Cs3RbH4 (Pm-3m) was studied in DFT (r2SCAN), where its E_mix (ref. RbH and CsH, both Fm-3m) equals 8.919 meV/atom.
Within PET-OMat-S (machine-learned potential), Ga4Sb3As (#215) is found to have an E_form of -0.17 eV/atom.
PdNi2 (#164) was studied in revPBE, where its total magnetic moment per atom equals 0.55 μB/atom.
Within DFT (PBE), a neutral vacancy on the N sublattice (V_N) (site 3 of 8) in GeSi5N8 (#6) (28-atom cell) (remark: doubtful) is found to have a total magnetic moment per cell of 0.498 μ_B and a max. atomic spin moment ms of 0.071 μ_B.
The (100) surface of TiVO4 (I-4m2) (5.7 Å film) was studied in DFT (r2SCAN) (remark: doubtful: it includes the strain energy of another functional's geometry), where its surface energy γ equals 0.65 J/m2.
A 2D form of Bi3SbTe6 (#6) (2 layers) was studied in PBE+D3(BJ) (remark: doubtful), where its CBM depth below vacuum equals 4.41 eV.
Within DFT (r2SCAN), W (Im-3m) is found to have a N(E) within ~0.4 eV of EF of 0.423 states/eV per atom, a Drude plasma energy ħω_p averaged over directions of 7.603 eV and a ρ0λ averaged over transport directions of 8.780 10⁻¹⁶ Ω m². Experiment gives it a plasma energy of 6.41 eV (Drude fit by eye to infrared optical constants). Experiment gives W (Im-3m) a product of resistivity and mean free path of 10.1 10⁻¹⁶ Ω m² (film, by Fuchs' model, Fuchs-Sondheimer fit of resistivity against thickness).
Within DFT (PBE), the (100) surface of GeSi3 (Pmn21) (11.6 Å film, hydrogen-capped) is found to have a CBM depth below vacuum of 3.60 eV.
Within DFT-LDA, PbSnSSe (R3m) is found to have a C44 of 56.18 GPa, a ν (Hill average) of 0.254, a vL (polycrystal) of 3.894 km s⁻¹, a S-wave velocity of the polycrystalline material of 2.236 km s⁻¹ and an elastic-constant Debye temperature TD of 252.8 K.
Within r2SCAN+rVV10, a sheet of VSnSe4 (C2/m) (1 layer) (remark: doubtful) is found to have a spin polarization near EF of 64.83 %.
An Ag-on-Li substitution (Ag_Li) in Li3NbS4 (#215) (1 in 12) was studied in DFT (r2SCAN), where its substitutional energy equals 1.91 eV.
The (0001) surface of ScAu3 (P63/mmc) (7.2 Å film) was studied in DFT-LDA (remark: doubtful: it includes the strain energy of another functional's geometry), where its surface energy γ equals 1.44 J/m2.
Within PET-OMAD-S (machine-learned potential), a neutral vacancy on the Te sublattice (V_Te) (3-fold site) in a sheet of GeSb2Se2Te2 (28-atom cell, from the pure elements) is found to have a ΔEf of 1.13 eV.
AuPdSn2(11-20) (#164) (8.5 Å film) was studied in DFT (PBEsol) (remark: doubtful: it includes the strain energy of another functional's geometry), where its surface energy γ equals 0.99 J/m2.
Within PBE+D3(BJ), a 2D form of TaSnSe4 (#12) (2 layers) is found to have an average nearest-neighbor distance of 2.639 Å, a thickness between the outermost atoms of 9.395 Å and an average interlayer spacing of 6.002 Å.
An In-on-Hg substitution (In_Hg) in CdHgTe2 (#160) (1 in 7) was studied in DFT (PBE), where its lattice parameter along the a axis equals 4.713 Å, its unit cell dimension c equals 23.03 Å, its average distance from the dopant site to its 4 nearest neighbors equals 2.889 Å and its volume change per atom equals 0.848 %.
Within DFT (r2SCAN), Sc substituting for Ti in TiB (Pnma) (1 in 16) is found to have a lattice parameter along the a axis of 6.136 Å, a lattice parameter b of 3.059 Å, a unit cell dimension c of 4.581 Å, an average distance from the dopant site to its 7 nearest neighbors of 2.438 Å and a volume change per atom of 1.435 %.
Within PET-OMat-S (machine-learned potential), Sc3InGa2N6 (#8) is found to have an E_form of -0.91 eV/atom.
Within DFT (PBEsol), Nb4Co4SnPb3 (#215) is found to have a S-wave velocity of the polycrystalline material of 2.588 km s⁻¹ and an elastic-constant Debye temperature TD of 331.3 K.
A neutral Te antisite on the Se site (Te_Se) in CdZnSeTe (#160) (28-atom cell) was studied in HSE06@PBE, where its calculated maximum gap around the Fermi energy equals 1.459 eV and its calculated gap between the highest occupied and lowest unoccupied levels equals 1.459 eV.
Within DFT-LDA, a neutral vacancy on the S sublattice (V_S) in SnSSe (#109) (24-atom cell, from the pure elements) is found to have a ΔEf of 1.70 eV.
A neutral Ta vacancy in TiTaSi4 (F222) (36-atom cell) was studied in DFT (PBE), where its average nearest-neighbor outward relaxation at the defect site equals -0.076 Å and its maximum host-atom displacement equals 0.202 Å.
Within DFT (PBE), a neutral W vacancy in a sheet of WTe2 (36-atom cell, Te-rich) is found to have a ΔEf of 3.09 eV.
The (100) surface of GeHfO4 (Cmmm) (6.6 Å film) was studied in HSE06@PBE, where its CBM depth below vacuum equals 6.04 eV.